DFT results

[MACE-MPA-0 (machine-learned potential)] orthorhombic ordered Sn0.5Ge0.5O2 (Cmmm, no. 65), (001) in-plane biaxial strain of +0.75%: cell volume per atom = 11.2 Å^3/atom
[r2SCAN meta-GGA] cubic MnTe (Fm-3m, no. 225), +1.5% (111) biaxial strain, out-of-plane dimension fixed (remark: not the ground state; doubtful: it includes the strain energy of another functional's geometry): strain-induced change in total energy = -33.36 meV/atom
[PET-OMat-S (machine-learned potential)] CdZnO2 (Pmc21), +2.25% biaxial strain in the (010) plane (remark: without LO-TO splitting): ω_max(Γ) = 485 cm-1
[GGA-PBE] rhombohedral MgSe (R3m, no. 160) (remark: doubtful; without LO-TO splitting): ω_max(Γ) = 318 cm-1
[GGA-PBE] trigonal SrCaCu2Sb2 (P-3m1, no. 164), -1% strain applied along the [0001] axis: cell volume per atom = 25.0 Å^3/atom
[EAM (force field)] rhombohedral PtCu2Al2 (R3m, no. 160) (remark: doubtful: it relaxed to a cell whose proportions differ from the given one's by over 8%): lowest ω_opt(Γ) (< 0 if imaginary) = 49.45 cm-1
[HSE03] cubic ZrTe2 (Pa-3, no. 205): calculated band gap = 0.00 eV
[GGA-PBE] delta-WN (P-6m2), +2.4% uniaxial strain along [1-100]: cell volume per atom = 10.5 Å^3/atom [measured: unstrained WN (P-6m2): volume 10.23 Å³/atom (diffraction)]
[PBE+D3(BJ)] hexagonal TaW2MoS8 (P-6m2, no. 187): cell volume per atom = 17.7 Å^3/atom
[GW (G0W0 from PBE)] rhombohedral NaBiS2 (R-3m, no. 166): calculated band gap = 2.15 eV [measured: NaBiS2 (alloy, Fm-3m): band gap 1.4 eV (nanostructure, optical absorption)]
[r2SCAN meta-GGA] monoclinic NaLiI2O6 (Pc, no. 7): calculated E_g^dir = 2.547 eV
[WC] tetragonal K2NaScF6 (P4/mmm, no. 123), (110) in-plane biaxial strain of +1.6%: calculated band gap = 4.89 eV
[r2SCAN meta-GGA] tetragonal TiVC2 (P4/mmm, no. 123): DOS within ~0.2 eV of E_F = 0.401 states/eV per atom, mean carrier speed at the Fermi energy = 4.656 10⁵ m/s
[GGA-PBEsol] parkerite-type Pd3Bi2Se2, (010) in-plane biaxial strain of +1%: longest center-to-vertex distance in the Bi coordination polyhedron = 3.071 angstrom, out-of-plane strain normal to (010) = -1.013 %
[GGA-PBE] trigonal RePdAs (P31m, no. 157), using the MnPdAs cell parameters: nearest-neighbor distance averaged over all atoms = 2.502 angstrom, mean bond length between the Re site and its 11 nearest neighbours = 2.865 angstrom
[GGA-PBE] rhombohedral ScInO3 (R3c, no. 161), (0001) in-plane biaxial strain of -1.5%: lattice constant a = 5.377 angstrom, cell length c = 14.83 angstrom, density = 5.574 g cm⁻³, nearest-neighbor distance averaged over all atoms = 2.074 angstrom, distance from scandium to the closest atom in its first coordination shell = 2.059 angstrom, longest center-to-vertex distance in the Sc coordination polyhedron = 2.212 angstrom
[PBE+D3(BJ)] hexagonal NbReS2Se2 (P-6m2, no. 187), at 6 GPa: lattice constant a = 3.239 angstrom, cell length c = 11.51 angstrom, density = 7.962 g cm⁻³, nearest-neighbor distance averaged over all atoms = 2.469 angstrom
[GGA-PBE] SnPtS4, isolated sheet, ε_biax = +1% in plane: ionization potential (IP) = 6.21 eV
[rigid-ion Morse (force field)] trigonal BaSr2MgSn2O8 (P-3m1, no. 164): cell volume per atom = 15.9 Å^3/atom
[r2SCAN meta-GGA] rock-salt YS (Fm-3m), at 3 GPa: DOS within ~0.2 eV of E_F = 0.406 states/eV per atom, mean carrier speed at the Fermi energy = 9.597 10⁵ m/s
[MACE-MPA-0 (machine-learned potential)] orthorhombic Ca2Mg2OF6 (Pmmn, no. 59), (001) in-plane biaxial strain of -2%: cell volume per atom = 12.7 Å^3/atom
[DFT-LDA] delta-TaN (Fm-3m): cell volume per atom = 10.4 Å^3/atom [measured: TaN (P6/mmm): volume 11.28 Å³/atom (diffraction)]
[r2SCAN meta-GGA] trigonal W3Co2Ni (P-3m1, no. 164) (remark: doubtful: it includes the strain energy of another functional's geometry): heat of formation = 0.20 eV per atom
[GGA-PBE] rhombohedral ordered Si0.5Sn0.5 (R3m, no. 160), (0001) in-plane biaxial strain of -1%: calculated band gap = 0.00 eV
[GW (G0W0 from PBE)] 1T-HfSe2, (0001) in-plane biaxial strain of +0.5%: calculated band gap = 0.89 eV [measured: unstrained HfSe2 (P-3m1): band gap 1.0 eV (295 K, scanning tunnelling spectroscopy)]
[DFT-LDA] ScGa2PO7 (Cm), -1.5% uniaxial strain along [010]: lattice constant a = 6.477 angstrom, length of lattice vector b = 7.529 angstrom, cell length c = 5.386 angstrom, density = 4.366 g cm⁻³, nearest-neighbor distance averaged over all atoms = 1.709 angstrom, distance from phosphorus to the closest atom in its first coordination shell = 1.522 angstrom
[MACE-MPA-0 (machine-learned potential)] rhombohedral Cr3VSi4 (R3, no. 146): lowest ω_opt(Γ) (< 0 if imaginary) = 138.7 cm-1
[GGA-PBEsol] hcp Al (P63/mmc): cell volume per atom = 16.4 Å^3/atom [measured: Al (Fm-3m): volume 16.60 Å³/atom (diffraction)]
[RPBE] ScBa2NbO6 (Amm2), on the lattice of ScPb2NbO6 (remark: doubtful): m_e* = 1.69 m_0
[r2SCAN meta-GGA] monoclinic K2P4S7 (C2/c, no. 15): cell volume per atom = 25.6 Å^3/atom
[r²SCAN+D3(BJ)] WHfSSe3 (P3m1), on the lattice of WMoSSe3: DOS within ~0.2 eV of E_F = 0.182 states/eV per atom
[PET-MAD-S 1.6 (machine-learned potential)] monoclinic Sc2InBN4 (P2/m, no. 10): lowest ω_opt(Γ) (< 0 if imaginary) = -118.3 cm-1